Simulation summary

delafossite CuGaO2 [R-3m], +3.38% shear strain between [1-100] and [0001] by evGW0@PBEsol => computed E_gap 2.32 eV [observed: unstrained CuGaO2 (R-3m): band gap 2.55 eV (powder, optical absorption)]
Gd2C (digadolinium carbide) [R-3m, #166] by GGA-PBEsol => computed E_gap 0.00 eV
Pt2RhRu5 [P3m1, #156], uniaxially strained by +1.5% along [11-20] by r2SCAN meta-GGA => computed E_gap 0.00 eV
Hg2Cd2SeTe3 [Ima2, #46] by DFT-LDA => computed E_gap 0.00 eV
Nb2N (diniobium nitride) [I41/amd, #141] by HSE06 hybrid DFT => computed E_gap 0.00 eV [observed: Nb2N (hexagonal, P63/mmc): band gap 0 eV (a metal, no gap)]
MgSrBaH6 [P3m1, #156] by GGA-PBEsol => computed E_gap 2.65 eV
Ga6InP3As4 [R3m, #160], +3% (0001) biaxial strain by HSE06 hybrid DFT => computed E_gap 1.11 eV
InNiLa2Mg [P4/mmm, #123], +4.5% shear deformation between [110] and [001] by PBEsol+SOC => computed E_gap 0.00 eV
AgPt3 [Pmm2, #25] by HISS => computed E_gap 0.00 eV
NiAg2GeSe4 [I-4, #82], treated as non-magnetic by BLYP => computed E_gap 0.00 eV
Zn3HgSTe3 [R3m, #160], +1.5% (0001) biaxial strain by r2SCAN meta-GGA => computed E_gap 0.19 eV
LiLuSSe [C2/m, #12] by AM05 => computed E_gap 1.77 eV
Al2TaO4 [Imma, #74] by GGA-PBEsol => computed E_gap 0.00 eV
ZnRh2Nb [I4/mmm, #139], +5.4% shear deformation between [001] and [110] by GGA-PBEsol => computed E_gap 0.00 eV
AuPt3La4 [Pmm2, #25] by HSE12s => computed E_gap 0.00 eV
RhIrBaO6 [P312, #149], at 4 GPa by r2SCAN meta-GGA => computed E_gap 0.00 eV